How well do first-principles methods describe LaRu4B4 (P42/n)?

Lattice constant c. Calculations give 3.99 Å with r²SCAN. Experiment gives 4.012 Å (NdCo4B4 type).

Volume. Calculations give 12.8 Å³/atom with PBE and 12.67 Å³/atom with r²SCAN. Measurements give 12.68 Å³/atom (diffraction).

Lattice constant a. Calculations give 7.562 Å with r²SCAN. In the lab it is 7.541 Å (NdCo4B4 type).